First-principles data

r²SCAN predicts that CuHg2InSe4 in No. 82 ((001)-plane biaxial strain: +1%, cell clamped out of plane) has a mean nearest-neighbour distance of 2.522 Å, a shortest Hg–neighbor distance in the first coordination shell of 2.707 Å and a d_max from Hg to its first coordination shell of 2.708 Å.

HSE predicts that In2B2AsSb3 in No. 25 has a V/N of 24.2 Å3/atom.

r²SCAN predicts that Ta2ZrN3 in No. 190 has a density of states within about 0.4 eV of the Fermi energy of 0.235 states/eV per atom.

PET-MAD-S 1.6 (machine-learned potential) gives CuPt4 in No. 87 (-0.8% (001) biaxial strain) a lowest zone-center optical phonon frequency (negative if imaginary) of 98.49 cm^-1.

r2SCAN50 predicts that half-Heusler NbIrGe (ε = +3% along [111], all other strain components zero) has a theoretical minimum vertical band gap of 4.345 eV.

GGA-PBEsol predicts that B3 MgTe (-0.8% (001) biaxial strain) has an energy relative to the unstrained structure of 0.462 meV/atom and an average in-plane stress (tensile positive) of -0.275 GPa.

r²SCAN gives Ba4Te3O in No. 221 a V/N of 39.9 Å3/atom.

PET-OMat-S (machine-learned potential) gives CoCu5 in No. 123 (remark: without LO-TO splitting) a highest phonon wavenumber at q = 0 (without LO–TO splitting) of 254 cm^-1.

r²SCAN predicts that AlGa2 in No. 227 has an E_form of 0.29 eV per atom.

GGA-PBEsol gives LaIn2BiTe3S in Pm an isotropic shear modulus μ (Hill approximation) of 12.66 GPa, a Hill-averaged Young's modulus of 32.72 GPa, a maximum zone-centre phonon frequency ω_max of the modelled cell of 223.8 cm^-1, a Poisson's ratio from the Hill-averaged bulk and shear moduli of 0.292, a polycrystalline longitudinal sound velocity of 2.602 km s⁻¹ and a transverse elastic wave velocity in the polycrystal of 1.410 km s⁻¹.

HSE predicts that D022 VPt3 in I4/mmm (+2% biaxial strain in the (100) plane) has a V/N of 15.1 Å3/atom. In experiments on unstrained VPt3 (I4/mmm), the volume is 14.58 Å³/atom (diffraction).

HSE gives BaCu2Ga in No. 166 a density of states within about 0.2 eV of the Fermi energy of 0.421 states/eV per atom and a ⟨vF⟩ of 6.803 10⁵ m/s.

SevenNet-l3i5 (machine-learned potential) gives TlSeO3F in No. 11 an E_form of -1.01 eV per atom.

HSE predicts that LiRhNiIn in No. 216 has a theoretical E_gap of 0.00 eV.

rev-vdW-DF2 gives RbCd4P2Sb in No. 166 a V/N of 28.2 Å3/atom.

AM05 predicts that Ga2Al4P3Sb3 in No. 115 has a V/N of 24.5 Å3/atom.

r²SCAN gives tetragonal SrHfO3 (+3% (100) biaxial strain) (remark: without LO-TO splitting) a highest phonon wavenumber at q = 0 (without LO–TO splitting) of 787 cm^-1.

HSE gives ReAlB4 in No. 191 a theoretical E_gap of 0.00 eV.

M11-L gives ZnSbSe2S in P-1 a theoretical minimum vertical band gap of 0.997 eV.

MS0 gives 2-MnP4 a V/N of 14.5 Å3/atom. Measurements on it find a volume of 14.61 Å³/atom (diffraction).

HSE predicts that BaYLi2 in No. 123 has a V/N of 33.3 Å3/atom.

LDA predicts that GaB in No. 160 has a V/N of 11.6 Å3/atom.

SG4 gives SrSn2Ge2 in P-3m1 a density of states within about 0.2 eV of the Fermi energy of 0.259 states/eV per atom.

mBEEF gives Ta2InC in No. 160 an E_form of -0.41 eV per atom.

SevenNet-0 (machine-learned potential) gives Hf7ZrO4 in No. 8 a V/N of 15.7 Å3/atom.

HSE predicts that CoZn in No. 221 (remark: doubtful) has an E_form of -0.06 eV per atom.

r²SCAN gives LaScNi4In2 in P-6m2 a density of states within about 0.2 eV of the Fermi energy of 0.649 states/eV per atom.

PET-OMAD-S+D3(BJ) (machine-learned potential) predicts that PtBr3I in No. 12 has a bulk modulus K of 36 GPa.

HSE predicts that Au2ZnSb in No. 160 has a V/N of 20.8 Å3/atom.

PBEsol+DMFT predicts that L12 ZrRh3 (+1.2% (111) biaxial strain) has a theoretical E_gap of 0.00 eV.

GGA-PBEsol predicts that In3BN2As2 in No. 8 (cell parameters taken from Ga3BN2As2) has a lowest zone-center optical phonon frequency (negative if imaginary) of -96.35 cm^-1.

WC gives Mo2WRu3Ni6 in No. 12 (-3.6% (001) biaxial strain) a density of states within about 0.4 eV of the Fermi energy of 0.861 states/eV per atom.